We ran HSE on Hf4Mo (R-3m) and found that its average volume per atom is 20.8 Å3/atom.
When LaCr₂Si₂ (#139) (+0.8% uniaxial strain along [110]) is calculated with MACE-MPA-0 (machine-learned potential), the average volume per atom is 18.1 Å3/atom.
We ran HSE on Cd₈SeS₃Te₄ (#6) and found that its average volume per atom is 30.6 Å3/atom.
We ran PET-OMat-S (machine-learned potential) on HfZr₃Pb₂As₂ (#164) (P-3m1 order with 0% unlike pairs) and found that its average volume per atom is 23.0 Å3/atom.
When SrW₂S₆ (#12) is calculated with GGA-PBEsol, the average volume per atom is 23.1 Å3/atom.
When 9R-barium germanate is calculated with BLYP, the average volume per atom is 14.4 Å3/atom.
When RbScTe2 (R-3m) is calculated with GGA-PBEsol, the average volume per atom is 32.8 Å3/atom.
We ran BEEF-vdW on TaV₅Rh₂ (#115) (-1% biaxial strain in the (001) plane) and found that its average volume per atom is 14.1 Å3/atom.
When CoGaGe (#129) (+1.2% biaxial strain in the (001) plane) is calculated with MACE-MPA-0 (machine-learned potential), the average volume per atom is 14.6 Å3/atom.
We ran r²SCAN on B20 cobalt monogermanide (#198) and found that its average volume per atom is 12.0 Å3/atom.
We ran r²SCAN on zinc-blende SiGe and found that its average volume per atom is 21.3 Å3/atom.
We ran SevenNet-l3i5 (machine-learned potential) on Ti₂AuNiCu₂In₂ (#115) and found that its average volume per atom is 15.8 Å3/atom.
When LaFe₂AlO₆ (#123) is calculated with optPBE-vdW, the average volume per atom is 11.1 Å3/atom.
We ran r²SCAN+rVV10 on TaNbVWTe₈ (#8) (+3% biaxial strain in the (100) plane) and found that its average volume per atom is 27.3 Å3/atom.
When TiAu (Pm-3m) is measured, the volume is 17.23 Å³/atom (diffraction). When B2 TiAu is calculated with CHGNet 0.3.0 (machine-learned potential), the average volume per atom is 17.3 Å3/atom.
We ran SevenNet-l3i5 (machine-learned potential) on LuBiAl2O6 (P4/mmm) and found that its average volume per atom is 10.4 Å3/atom.
When CdSn2Se3 (Immm) is calculated with SOGGA, the average volume per atom is 24.7 Å3/atom.
We ran r²SCAN on NaSnCl3 (Pm) and found that its average volume per atom is 32.6 Å3/atom.
When Nb₃VSe₁₀ (#6) is calculated with r²SCAN+D3(BJ), the average volume per atom is 25.6 Å3/atom.
When Sn₂Pb₂GeSTe₄ (#44) (+0.5% biaxial strain in the (001) plane) is calculated with SevenNet-l3i5 (machine-learned potential), the average volume per atom is 32.3 Å3/atom.
As measured, C6H5N3OS (P21) at ambient pressure has a volume of 10.86 Å³/atom (diffraction). We ran PBEsol+D3(BJ) on C₆H₅N₃OS (#4) (at 4 GPa) and found that its average volume per atom is 8.4 Å3/atom.
As measured, NiFe (P4/mmm) has a volume of 11.49 Å³/atom (diffraction). When NiFe (Pm-3m) is calculated with GGA-PBEsol, the average volume per atom is 11.0 Å3/atom.
We ran PET-OMat-S (machine-learned potential) on Rb₄PtAs₂ (#166) (at 1.5 GPa) and found that its average volume per atom is 37.8 Å3/atom.
We ran TM on Ti₄PbSiN₂ (#10) and found that its average volume per atom is 13.7 Å3/atom.
When Cu2HgTiSe2Te2 (C2) is calculated with r²SCAN, the average volume per atom is 26.1 Å3/atom.
When Pb₄GeSe₃Te₂ (#166) is calculated with PBE0, the average volume per atom is 29.8 Å3/atom.
We ran r²SCAN+D3(BJ) on W3S2Se2Te2 (P3m1) (P3m1 order with 8% unlike pairs) and found that its average volume per atom is 21.7 Å3/atom.
We ran GGA-PBEsol on RaMnSeO6 (P312) (at 6 GPa) and found that its average volume per atom is 13.3 Å3/atom.
When La₃TiO₄Cl₅ (#62) (-1% biaxial strain in the (100) plane) is calculated with r²SCAN, the average volume per atom is 19.3 Å3/atom.
We ran AM05 on BaLa₂O₂ (#139) (+3% biaxial strain in the (110) plane) (remark: doubtful: it relaxed to a cell whose proportions differ from the given one's by over 8%) and found that its average volume per atom is 33.3 Å3/atom.
We ran PET-OMAD-S (machine-learned potential) on W₁₁Ru (#71) and found that its average volume per atom is 15.5 Å3/atom.
When C₆H₁₂N₂S₄ (#2) (at 4 GPa) is calculated with HSE06+D3(BJ), the average volume per atom is 8.9 Å3/atom.